Computed values

orthorhombic NdB2N2Br3 (#28); r2SCAN+rVV10; calculated density 4.34 g cm⁻³; E_hull (compound itself excluded from the hull) 41 meV/atom
tetragonal TlSnF3 (#129); r2SCAN+rVV10; total magnetic moment per atom 0.0 μ_B/atom
hexagonal Sr2PtGaGe2 (#187); r2SCAN+rVV10; signed spin polarisation of the current (majority +, minority −) 0.0 %; r.m.s. velocity on the Fermi surface 6.07 10⁵ m/s; smallest principal plasma frequency 0.83 eV; resistivity–mean free path product 28.6 10⁻¹⁶ Ω m²; ρλ figure of merit along the optimum axis 20.3 10⁻¹⁶ Ω m²; (ρλ)_max (worst axis) 152.0 10⁻¹⁶ Ω m²
Li3AlF6 (C2); PBEsol; electronic part of the relative permittivity (ε_el) 1.99; frequency of the softest optical mode at the Brillouin-zone center 172 cm⁻¹; highest optical phonon frequency for q → 0 including the nonanalytic term 712 cm⁻¹; inverse effective dielectric constant (1/ε_∞ − 1/ε_0) 0.361
TiGeF6 (R-3); r2SCAN+rVV10; total magnetic moment per atom 0.0 μ_B/atom
hexagonal Zr3S2 (#189); r²SCAN; calculated bandgap 0.0 eV
hexagonal MgCo6P4 (#187); r²SCAN (remark: the magnetic order is undecided); maximum atomic magnetic moment μ_max 0.49 μB; volume magnetization μ_0M 0.19 T; magnitude of the spin polarization at the Fermi level 27 %; lowest energy among non-FM spin configurations, referenced to FM 3 meV per magnetic atom
H2O (Cmcm); r2SCAN+rVV10; mean atomic volume 7 Å^3/atom; vs experiment: H2O (R-3): volume = 8.32 Å³/atom (diffraction)
triclinic LiHB2O4 (#1); r²SCAN; mean atomic volume 9 Å^3/atom
rhombohedral BaPtHI (#160); HSE06; calculated minimum direct band gap 3.93 eV; calculated density 5.77 g cm⁻³; E_hull (compound itself excluded from the hull) 200 meV/atom
monoclinic NaLi(NO3)2 (#14); r²SCAN; calculated bandgap 3.6 eV
B2 RuGa; r²SCAN; mean atomic volume 13 Å^3/atom; vs experiment: volume = 13.64 Å³/atom (diffraction)
triclinic CuGa2Si2As5 (#1); HSE06; enthalpy of formation -0.2 eV per atom
tetragonal Th2Ni2SnBi (#115); r²SCAN; calculated density 10.49 g cm⁻³; E_hull (compound itself excluded from the hull) 45 meV/atom; E_coh 5.11 eV per atom; electronic DOS g(E_F) 0.52 per eV per atom
hexagonal RbP4O6Br (#191); r2SCAN+rVV10; total magnetic moment per atom 0.0 μ_B/atom
orthorhombic Sc2Au (#62); r²SCAN; enthalpy of formation -0.7 eV per atom
tetragonal KNa2AuTe (#107), temperature: 300; PET-OMAD, anharmonic (SCPH) (on a structure that the potential relaxed and DFT didn't); lowest static phonon frequency in the supercell at 300 K (SCPH, machine-learned potential) 11 cm⁻¹; SCPH static frequency of the lowest cell-doubling phonon at 300 K with an MLIP 17 cm⁻¹; static ω(Γ) of the lowest optical mode, if IR-active, at T = 300 K (SCPH, MLIP) 49 cm⁻¹; anharmonicity measure σ^A at 300 K (SCPH, MLIP) 0.39; vibrational free energy F_vib at T = 300 K (SCPH, ML potential) -67.4 meV/atom; minimum T with no imaginary phonon modes (SCPH + MLIP) 0.0 K
orthorhombic Ba2MoO5 (#33); r²SCAN; total magnetic moment per atom 0.0 μ_B/atom
tetragonal AcBiTe (#139); r²SCAN; energy width of the hyperbolic regime 1.41 eV; C*_ab 20; lightness in CIE L*a*b* colour space 54; colour coordinate a* 17; b* -10; lowest plasma energy ħω_p over all polarisations 1.08 eV
YAcO2Te (Cmcm); HSE06; total magnetic moment per atom 0.0 μ_B/atom
tetragonal KTlCl4 (#88); optB86b-vdW; total magnetic moment per atom 0.0 μ_B/atom
monoclinic CaTiOF4 (#9); r²SCAN; calculated density 3.02 g cm⁻³; E_hull (compound itself excluded from the hull) 14 meV/atom; E_coh 5.72 eV per atom
tetragonal Cu2PdWTe4 (#111), NM calculation; r²SCAN; calculated density 7.12 g cm⁻³; E_coh 3.59 eV per atom
orthorhombic TiMoB (#63); r²SCAN; mean atomic volume 12 Å^3/atom